Simulation summary

We ran r²SCAN on Sr2RhN2 (I4/mmm) and found that its V/N is 19.0 Å³/atom.
We ran r²SCAN on Ag1 Mg5 S6 (C2/m) and found that its spectral position of the reflectivity minimum is 570 nm and its reflectivity at the bottom of the spectral dip is 10 %.
When Br8 Y5 (C2/m) is calculated with r2SCAN+rVV10, the imaginary part of the dielectric constant due to interband transitions at 3 eV is 1.6 and the imaginary part of the dielectric constant due to interband transitions at 5 eV is 2.3.
We ran r2SCAN+rVV10 on Bi2 I1 Te1 (R-3m) and found that its bulk modulus B is 22 GPa. Experiment gives Bi2 I1 Te1 (R-3m) a bulk modulus of 37 GPa (powder, synchrotron XRD in a diamond anvil cell).